First-principles data

Task: estimate the DFT-PBEsol result for In2SeBrCl3 in Fmm2.
Answer: bulk modulus B 16 GPa

Task: estimate the DFT-PBEsol result for Gd3GaO6 in R3.
Answer: average volume per atom 13.3 Å³/atom
Experiment gives Gd3GaO6 (Cmc21) a volume of 13.89 Å³/atom (diffraction).

Task: estimate the hybrid DFT (HSE06) result for ScSnN in P-6m2.
Answer: E_f -0.76 eV per atom

Q: What does HSE06+D3(BJ) give for As2SSe2 in R-3m?
A: The calculated band-gap energy is 0.74 eV.
In experiments on As2SSe2 (amorphous), the optical gap is 1.94 eV.

Task: estimate the DFT (r2SCAN) result for W6SiAs in Pm-3 (on the lattice of V6SiAs).
Answer: mean nearest-neighbor separation 2.408 Å and mean W-site bond distance (CN = 14) 2.727 Å

Task: estimate the GAM result for Ga3PBi2 in P3m1.
Answer: E_f 0.02 eV per atom

Task: estimate the DFT-PBEsol result for BeCdPo2 in Pmn2_1 (remark: doubtful: the gap is so narrow that the bands may be inverted).
Answer: orientationally averaged effective hole mass (harmonic average) 0.057 mₑ

Task: estimate the PET-OMat-S (machine-learned potential) result for Ga3AlN3P in P3m1.
Answer: E_f -0.42 eV per atom

Task: estimate the MACE-MPA-0 (machine-learned potential) result for Na2CaSiSe4 in I-42m.
Answer: lowest zone-centre optic mode frequency (negative when imaginary) 53.74 cm^-1

Task: estimate the MACE-MPA-0 (machine-learned potential) result for ordered In0.25Ga0.5Al0.25Sb in C2/m.
Answer: E_f 0.05 eV per atom

Task: estimate the DFT (r2SCAN) result for CaSn2Sb in P4/mmm (biaxial ε_∥ = -3%, (001) plane) (remark: without LO-TO splitting).
Answer: highest Γ-point phonon frequency 194 cm^-1

Task: estimate the hybrid DFT (HSE06) result for NaBO2 in I-42d.
Answer: calculated band-gap energy 8.18 eV

Q: What does DFT-PBEsol give for La2S3 in P-3m1?
A: The total (electronic + ionic) dielectric constant is 19.3.
Experimentally, La2S3 (phase not stated) has a static permittivity of 19.6 (at 1 kHz).

Task: estimate the PBEsol+D3 result for Ca4AsSe2Cl in I4/mmm.
Answer: average volume per atom 24.9 Å³/atom

Q: What does TASK give for Ga2Te5 in I4/m (-2.4% uniaxial strain along [001])?
A: The calculated E_g^dir is 1.853 eV.
Measurements on Ga2Te5 (I4/m) find a smallest direct gap of 1.36 eV (film, optical absorption corrected for scattering).

Task: estimate the DFT (r2SCAN) result for NiGaSn in F-43m (remark: without LO-TO splitting).
Answer: highest Γ-point phonon frequency 203 cm^-1